DFT results

Cu6GeWS8 [F-43m]; r2SCAN meta-GGA; volume per atom 18.9 Å³ per atom [experimental value: Cu6GeWS8 (P63mc): volume = 18.98 Å³/atom (diffraction)]